Ti₂Nb₃Ru₅ in C2/m, no. 12 by SevenNet-l3i5 (machine-learned potential) -> polycrystalline shear modulus in the Voigt-Reuss-Hill approximation 34.40 GPa, VRH-averaged elastic modulus E 98.22 GPa, Poisson's ratio νH in the Hill approximation 0.427, longitudinal wave velocity of the polycrystalline aggregate 5.371 km/s, isotropic aggregate VS 1.912 km/s, Debye characteristic temperature from elastic data 259.3 K
InGaSSe in R3m, no. 160 by PET-OMat-S+D3(BJ) (machine-learned potential) -> polycrystalline shear modulus in the Voigt-Reuss-Hill approximation 18.78 GPa, VRH-averaged elastic modulus E 46.95 GPa, elastic constant C11 84.44 GPa, elastic constant C12 24.22 GPa, elastic constant C13 11.34 GPa, elastic constant C33 40.92 GPa
Zr₂Si₂TeSe in P4mm, no. 99 by r2SCAN -> polycrystalline shear modulus in the Voigt-Reuss-Hill approximation 41.97 GPa, VRH-averaged elastic modulus E 96.51 GPa, elastic constant C11 209.8 GPa, elastic constant C12 41.27 GPa, elastic constant C13 26.57 GPa, elastic constant C33 22.03 GPa
SrCuCo2F8 in Cmmm by PBEsol -> polycrystalline shear modulus in the Voigt-Reuss-Hill approximation 22.40 GPa, VRH-averaged elastic modulus E 61.57 GPa, maximum site-projected spin moment 2.728 μ_B, Poisson's ratio νH in the Hill approximation 0.374, longitudinal wave velocity of the polycrystalline aggregate 5.040 km/s, isotropic aggregate VS 2.258 km/s
ZrSiO₄ in I4₁/amd, no. 141 by PBEsol -> polycrystalline shear modulus in the Voigt-Reuss-Hill approximation 101.5 GPa, VRH-averaged elastic modulus E 264.1 GPa, elastic constant C11 403.9 GPa, elastic constant C12 69.50 GPa, elastic constant C13 150.1 GPa, elastic constant C33 466.9 GPa; vs measured: shear modulus = 98.5 GPa (zircon, 293 K, resonant ultrasound spectroscopy), Young's modulus = 172 GPa (zircon, approximate), C11 = 423.7 GPa (zircon, single crystal, nonmetamict), C12 = 69.7 GPa (zircon, single crystal, 298 K, nonmetamict), C13 = 149 GPa (zircon, single crystal, 298 K, nonmetamict), C33 = 490.8 GPa (single crystal, 295 K, adiabatic)
AuCu2NiSn2 in C2/m by SevenNet-l3i5 (machine-learned potential) -> polycrystalline shear modulus in the Voigt-Reuss-Hill approximation 18.82 GPa, VRH-averaged elastic modulus E 53.28 GPa, Poisson's ratio νH in the Hill approximation 0.416, longitudinal wave velocity of the polycrystalline aggregate 3.566 km/s, isotropic aggregate VS 1.355 km/s, Debye characteristic temperature from elastic data 178.9 K
Zr₂Pt₂SnSi in R3m, no. 160 by HSE06 -> polycrystalline shear modulus in the Voigt-Reuss-Hill approximation 73.95 GPa, VRH-averaged elastic modulus E 192.0 GPa, elastic constant C11 262.2 GPa, elastic constant C12 110.3 GPa, elastic constant C13 101.7 GPa, elastic constant C33 273.8 GPa
BaZnSe₂ in Pnma, no. 62 by PET-MAD-S 1.6 (machine-learned potential) -> polycrystalline shear modulus in the Voigt-Reuss-Hill approximation 18.89 GPa, VRH-averaged elastic modulus E 48.77 GPa, Poisson's ratio νH in the Hill approximation 0.291, longitudinal wave velocity of the polycrystalline aggregate 3.545 km/s, isotropic aggregate VS 1.925 km/s, Debye characteristic temperature from elastic data 207.2 K